Task: estimate the LDA result for Mg1 O2 Sn1 [Cm].
Answer: atomic volume 16.5 Å³ per atom

Measurements on Mg2 Sb2 Sr1 (P-3m1) find a volume of 29.96 Å³/atom (diffraction).
Task: estimate the PBE result for Mg2 Sb2 Sr1 [P-3m1].
Answer: atomic volume 30.8 Å³ per atom

Task: estimate the r2SCAN result for Pt2 Si2 Th1 [I4/mmm].
Answer: atomic volume 18.0 Å³ per atom

Q: What does LAK give for cubic perovskite SrHfO3?
A: The atomic volume is 14.1 Å³ per atom.